DFT results

| compound | symmetry | case | method | remark | result | observed |
|---|---|---|---|---|---|---|
| CdNaPbSb | F-43m | - | PBEsol | - | lowest zone-center optical phonon frequency (negative if imaginary) 58.47 1/cm | - |
| Au₂ScSi₂Y | P3m1 | - | rSCAN | - | average volume per atom 19.0 Å³/atom | - |
| ClErLa₂O₄ | P4/mmm | - | SOGGA | not the ground state | maximum spin magnetic moment on a single atom 2.837 μB | - |
| Ag₃Ir₂Sc₃ | P-62m | - | optB86b-vdW | - | enthalpy of formation -0.56 eV atom⁻¹ | - |
| Ge₃NiPd₃Ti₂ | Amm2 | - | PBEsol | - | average volume per atom 14.9 Å³/atom | - |
| ZrTaCSn | P3m1 | P3m1 order with 17% unlike pairs | PBEsol | - | average volume per atom 16.4 Å³/atom | - |
| AgAuZnSiTe4 | I-4 | - | AM05 | - | VRH shear modulus G 16.30 GPa; Young's modulus (Voigt–Reuss–Hill average) 44.22 GPa; elastic stiffness constant C11 62.47 GPa; elastic stiffness constant C12 41.43 GPa; elastic stiffness constant C13 46.40 GPa; elastic stiffness constant C33 70.80 GPa | - |
| Cr3Te4 | R-3 | - | r2SCAN | - | enthalpy of formation -0.06 eV atom⁻¹ | - |
| antiperovskite La3InN | Pm-3m | +3% biaxial strain in the (001) plane | PBEsol | - | average volume per atom 27.2 Å³/atom | unstrained La3InN (Pm-3m): volume = 26.96 Å³/atom (diffraction) |
| caesium manganese bromide (CsMnBr₃) | Pm-3m | - | PET-OMat-S (machine-learned potential) | - | ΘD (elastic) 186.8 K | - |
| Ag₅In₄ | I4/mmm | - | PBEsol | - | volumetric mass density 9.495 g/cm3; mean nearest-neighbor separation 2.960 angstrom; lattice constant a 9.198 angstrom; c-axis length 4.129 angstrom; ⟨dNN⟩ (In site, 12-fold coordination) 3.029 angstrom | - |
| C₅H₄N₂O₂ | P2₁/m | - | r2SCAN+D3(BJ)-ATM | - | average volume per atom 9.6 Å³/atom | volume = 10.17 Å³/atom (293 K, diffraction) |